Task: estimate the PET-OMat-S (machine-learned potential) result for PtTiN2 (R-3m).
Answer: ΔE_f -0.13 eV/atom

Task: estimate the r²SCAN result for BiLa2O6Ti (#123).
Answer: net spin moment 0.07 μB/atom

Q: What does r²SCAN give for KNbSe3 (#160)?
A: The volume is 27.7 Å³/atom.

Task: estimate the GGA-PBEsol result for CdSeTe3Zn3 (#156).
Answer: volume 28.0 Å³/atom

Task: estimate the GGA-PBEsol result for Sc4SeTe2 (#166) (biaxial ε_∥ = -1%, (0001) plane).
Answer: a 3.786 Å, cell length c 39.35 Å, density 5.242 g/cm^3, mean nearest-neighbour distance 2.805 Å, shortest bond length from Sc to its first coordination sphere 2.672 Å and maximum distance from Sc to its first-shell neighbors 3.239 Å

Q: What does GFN1-xTB (tight binding) give for HfSi5N8 (Pm)?
A: The lowest Γ-point phonon frequency excluding acoustic modes (imaginary reported as negative) is 51.61 cm-1.

Q: What does PET-OMat-S (machine-learned potential) give for Heusler TaRu2Al (Fm-3m)?
A: The volume is 14.8 Å³/atom.

Q: What does PBE+D3(BJ) give for Se4SnZr (#12) (remark: doubtful)?
A: The mean density of states in a window of roughly ±0.2 eV centred on E_F is 0.242 states/eV per atom.

Q: What does GGA-PBE give for Pd (Fm-3m)?
A: The volume is 15.5 Å³/atom.
Experimentally, Pd (Fm-3m) has a volume of 14.75 Å³/atom (diffraction).

Q: What does EAM (force field) give for Co3Fe3Pt2 (#115) (biaxial ε_∥ = +0.5%, (001) plane)?
A: The volume is 11.9 Å³/atom.

Q: What does GGA-PBEsol give for AlGa2N3 (#44) (-1% [010] uniaxial strain)?
A: The direction-averaged hole mass m_h (harmonic mean) is 0.491 mₑ, the E(ε) − E(0) is 0.993 meV atom⁻¹ and the longitudinal stress in uniaxial tension (+) or compression (−) is -2.943 GPa.

Task: estimate the WC result for Li2O11V4 (#12) (remark: doubtful: it includes the strain energy of another functional's geometry).
Answer: ΔE_f -2.33 eV/atom

Task: estimate the PBE+D3(BJ) result for matlockite-type BiIO (biaxial ε_∥ = +1.6%, (001) plane).
Answer: perpendicular strain ε_⊥ along the (001) normal -1.831 %

Q: What does GGA-PBEsol give for Pt8Ge3Si5 (Pm) (-0.5% biaxial strain in the (001) plane)?
A: The maximum distance from Ge to its first-shell neighbors is 2.921 Å and the perpendicular strain ε_⊥ along the (001) normal is 0.524 %.

Task: estimate the HSE03 result for GaN.
Answer: calculated minimum direct band gap 2.743 eV
As measured, it has a band gap of 3.39 eV (wurtzite, 298 K).

Task: estimate the PBE+D3(BJ) result for GaIn4P2Sb3 (#160).
Answer: compression modulus 51 GPa